[PBEsol] Rh3Si2 (P-3m1), (0001) surface, 15.1 Å film: calculated VBM–CBM gap = 0.00 eV
[r2SCAN] NiGa2S4 (P-3m1), freestanding sheet, 2 layers (remark: not the ground state): net magnetic moment μ = 0.29 μ_B/atom
[LDA] Ta5NbC3N3 (Amm2): density of states within about 0.4 eV of the Fermi energy = 0.353 states/eV per atom
[PBEsol] Al2AsSb (R3m), (11-20) surface, 8.4 Å film: conduction band minimum below the vacuum level = 4.29 eV
[PBE] (001) TaNi3 surface (Pmmn), 9.1 Å film: average nearest-neighbor distance = 2.500 Å, slab thickness between the outermost nuclei = 7.326 Å, shortest interatomic distance = 2.479 Å
[MACE-MPA-0 (machine-learned potential)] Ta2NbWCo12 (I4/mmm): bulk modulus B_0 = 239 GPa
[Stillinger-Weber (force field)] Cd3SSeTe (Cm): average volume per atom = 28.6 A^3/atom
[r2SCAN] Sb2Te3 (R-3m) (remark: doubtful: it includes the strain energy of another functional's geometry): formation energy from the elements = -0.11 eV/atom [experiment: formation enthalpy = -56.5 kJ/mol (rhombohedral, 298 K)]
[PBEsol] (100) PdF4 surface (I41md), 6.6 Å film: surface formation energy = 0.61 J m-2
[PBEsol] In2GaAlN4 (P3m1), neutral Ga vacancy (V_Ga), 32-atom cell, from the pure elements (remark: doubtful: it includes the strain energy of another functional's geometry): E_f = 6.99 eV
[optB88-vdW] 1T-TaSe2 (P-3m1), freestanding sheet, 1 layer: energy of cleavage = 0.43 J m-2
[MACE-MPA-0+D3(BJ) (machine-learned potential)] Ta2O5 (Cmmm): average volume per atom = 14.1 A^3/atom [experiment: Ta2O5 (Pmmm): volume = 12.73 Å³/atom (diffraction)]
[GW (G₀W₀@PBE)] In2AlGaTe4 (P3m1): calculated VBM–CBM gap = 1.08 eV
[PBE] Ge4SnSiN8 (R3m), neutral antisite Si on the Ge sublattice (Si_Ge) (6-fold site), 28-atom cell, from the pure elements: E_f = -2.08 eV
[SevenNet-l3i5 (machine-learned potential)] ZrGeTe4 (Cmc21): average volume per atom = 32.0 A^3/atom [experiment: volume = 29.04 Å³/atom (150 K, diffraction)]
[HSE06@PBE] NaLiNb2O6 (R3): calculated VBM–CBM gap = 5.13 eV
[r2SCAN] (001) B20 NiSi surface, 6.7 Å film: surface formation energy = 0.95 J m-2
[PBEsol] Pt2Al9 (P21/c): formation energy from the elements = -0.48 eV/atom
[PBEsol] (111) C surface (Fd-3m), 6.2 Å film, hydrogen-capped: IP = 3.81 eV
[PBEsol] Ge3Si2C (P3m1), (11-20) surface, 7.4 Å film: conduction band minimum below the vacuum level = 4.67 eV
[PBEsol] (010) Mg4CdO5 surface (Immm), 6.5 Å film: average nearest-neighbor distance = 2.128 Å, slab thickness between the outermost nuclei = 4.646 Å, shortest interatomic distance = 2.071 Å
[PBEsol] Ge4Si (R-3m), P-on-Si substitution (P_Si), 1 in 14: calculated widest DOS gap near the Fermi level E_F = 0.205 eV, calculated HOMO-LUMO gap = 0.000 eV [experiment: undoped Ge0.8Si0.2 (alloy, Fd-3m): band gap = 0.86 eV (single crystal)]
[SCAN] (010) AlH3 surface (Pnnm), 7.3 Å film (remark: doubtful: it includes the strain energy of another functional's geometry): surface formation energy = 0.33 J m-2
[LDA] TaNbCN (P3m1), O-on-N substitution (O_N), 25% O: density of states within about 0.4 eV of the Fermi energy = 0.446 states/eV per atom
[PBE] Ge2Si3C3Sn2 (P3m1), Sb-on-Sn substitution (Sb_Sn) (3-fold site), 1 in 6: density of states within about 0.4 eV of the Fermi energy = 0.172 states/eV per atom
[PET-MAD-S 1.6 (machine-learned potential)] (001) TaAg surface (P4/nmm), 18.1 Å film: surface formation energy = 4.51 J m-2
[PBE] Cs2NbF6 (P-3m1) (remark: doubtful): density of states within about 0.4 eV of the Fermi energy = 0.586 states/eV per atom
[r2SCAN] 6R-CaSi2, Al-on-Si substitution (Al_Si) (site 1 of 2), 1 in 16: density of states within about 0.4 eV of the Fermi energy = 0.146 states/eV per atom
[PBE] Cu (Fm-3m), substitutional Mn (Mn_Cu), 1 in 27 (remark: doubtful: it includes the strain energy of another functional's geometry): substitutional energy = 0.37 eV
[PET-OMat-S (machine-learned potential)] InGaN2 (P3m1), neutral In vacancy (site 2 of 3), 36-atom cell, from the pure elements: E_f = 5.87 eV
[LDA] Ge2SnSiO8 (P1) (remark: doubtful): hole effective mass (harmonic mean over directions) = 3.687 m_e
[rev-vdW-DF2] Sc2VN3, (10-10) slab, about 8 Å thick ({211} on the underlying cubic axes), with Lu for the outermost Sc: net magnetic moment μ = 0.06 μ_B/atom